[r²SCAN+D3(BJ)] 1T-HfTe2, biaxially strained by -3.6% in the (0001) plane: calculated band gap = 0.00 eV
[HSE06+BSE] TlIF6 (R-3m, #166), at the lattice parameters of CsIF6: binding energy of the lowest direct exciton = 1.843 eV, energy of the lowest bright exciton = 3.038 eV, onset of strong absorption (10 per μm) = 2.929 eV, reflectance at 589 nm = 8.674 %, refractive index at 589 nm = 1.835
[HSE06] ZrTaGa4 (P6/mmm, #191): calculated band gap = 0.00 eV
[MEAM (force field)] C3Si7 (Cm): volume = 14.2 Å³/atom
[PET-OMAD-S (machine-learned potential)] Sn6GeSi3 (R3m), +3% biaxial strain in the (0001) plane: energy relative to the unstrained cell = 13.97 meV/atom, mean in-plane stress, positive in tension = 2.526 GPa
[v2-sregTM] CrSn2O6 (P42/mnm, #136): onset of strong absorption (10 per μm) = 1.646 eV, reflectance at 589 nm = 17.32 %, refractive index at 589 nm = 2.284, extinction coefficient at 589 nm = 0.514, refractive index at 193 nm = 1.872, extinction coefficient at 193 nm = 1.262
[EAM (force field)] Ag5Pd3Al (Imm2, #44), biaxially strained by -1.2% in the (010) plane: energy relative to the unstrained cell = 2.785 meV/atom, mean in-plane stress, positive in tension = -2.339 GPa
[PBEsol] Cu3RuF7 (Cm, #8): volume = 12.7 Å³/atom
[WC] NaLi3PtO4 (Cm), Cm order with 58% unlike pairs: calculated band gap = 0.00 eV
[PBEsol+SOC] Mn2AgAl3 (P4/mmm, #123), -4.5% axial strain in the [001] direction: density of states within about 0.2 eV of the Fermi level = 0.583 states/eV per atom, largest spin moment on one atom = 1.900 μB, largest orbital moment on one atom, in size = 0.032 μB
[optB88-vdW] La2Te2S (R-3m, #166) (remark: doubtful: it includes the strain energy of another functional's geometry): energy of formation = -1.73 eV/atom
[RPA@r²SCAN] Pt3Sn (Fm-3m, #225) (remark: doubtful: it includes the strain energy of another functional's geometry): energy of formation = -0.31 eV/atom; vs observed: Pt3Sn (phase not stated): formation enthalpy -200 kJ/mol
[TASK] R-Nb2O5 (C2/m, #12), biaxially strained by -1% in the (010) plane: mean electron mass = 0.64 m_e; vs observed: Nb2O5 (α): electron mass 4 m_e (oxygen-deficient, n-type, Seebeck effect)
[r²SCAN+D3(BJ)-ATM] C12H16CdN2O8 (C2/m, #12), external pressure of 4.5 GPa: volume = 8.1 Å³/atom; vs observed: C12H16CdN2O8 (C2/m) at ambient pressure: volume 9.86 Å³/atom (293 K, diffraction)
[PET-OMat-S (machine-learned potential)] Cu3IrZn8 (Pm-3m, #221): longitudinal speed of sound in a polycrystal = 3.357 km/s, transverse speed of sound in a polycrystal = 1.044 km/s, elastic Debye temperature = 138.7 K
[r²SCAN+D3(BJ)] Ge2S3H2 (R-3), -1.5% biaxial strain in the (0001) plane: mean electron mass = 0.71 m_e
[PBEsol] Mn2PtCu8 (C2/m) (remark: not the ground state): net moment = 0.69 μB/atom
[HSE06] L12 CrPt3 (Pm-3m): calculated band gap = 0.00 eV
[r2SCAN] K2CdGe (Cmcm, #63), at the lattice parameters of K2CdSn: bulk modulus = 9 GPa
[HSE06] Mg4La2AuAg (Amm2): density of states within about 0.4 eV of the Fermi level = 0.485 states/eV per atom
[MACE-MPA-0 (machine-learned potential)] Zr4PtCu (I422), -1% biaxial strain in the (100) plane: volume = 19.9 Å³/atom
[MACE-MPA-0 (machine-learned potential)] USnS (P4/nmm, #129): volume = 22.7 Å³/atom
[r2SCAN] Sc4SbTe3 (Pmmm, #47) (remark: doubtful: it includes the strain energy of another functional's geometry): energy relative to the I4/mmm order = 2.352 meV/atom
[TPSS] Y2ScAlO6 (R-3, #148): calculated smallest direct gap = 4.601 eV